| crystal | symmetry | case | functional | result | measured |
|---|---|---|---|---|---|
| MgBiLaSiO$_6$ | P2$_1$ | - | r²SCAN | E$_f$ -2.76 eV atom⁻¹ | - |
| lithium metaborate (LiBO$_2$) | R$\bar{3}$m | - | HSE06 | calculated E$_g$ 6.12 eV | LiBO2 (P21/c): optical gap = 7.56 eV (vacuum-UV transmission cutoff) |
| Li2In2AlGe2As | Imm2 | - | r2SCANh | average volume per atom 21.4 Å^3/atom | - |
| magnesium ruthenium oxide Mg$_2$RuO$_4$ | Fd$\bar{3}$m | - | r²SCAN | incompressibility 167 GPa | - |
| sulfur(IV) fluoride (SF$_4$) | Fdd2 | - | rev-vdW-DF2 | E$_f$ -1.68 eV atom⁻¹ | - |
| CsSbP$_2$S$_6$ | P3 | (11$\bar{2}$1) slab | r2SCAN+rVV10 | specific surface energy 0.24 J/m^2 | - |
| intermetallic Re$_4$RuAl$_3$ | P4/mmm | - | time-dependent LDA | main peak position of the TDDFT energy-loss function 24.8 eV | - |
| rubidium zinc antimonide RbZn$_2$Sb$_2$ | I4/mmm | (103) slab | r²SCAN | workfunction 4.11 eV | - |
| intermetallic ZrPd$_2$Pt | Cmcm | - | r²SCAN | density ρ 12.81 g/cc; E$_{hull}$ (compound itself excluded from the hull) -7 meV atom⁻¹; density of states at the Fermi level 0.29 per eV per atom | - |
| CaGe$_2$O$_5$ | Pbam | - | Meep, on r2SCAN with the gap of HSE06 | wire-grid PER at 193 nm 5.7 dB; wire-grid transmittance T at λ = 193 nm 69 % | - |
| TaGeSi | I4mm | (110) slab | r²SCAN | specific surface energy 2.09 J/m^2 | - |
| Be$_2$GeSiN$_4$ | I$\bar{4}$ | - | an optimally tuned hybrid with spin-orbit coupling | calculated E$_g$ 5.37 eV | - |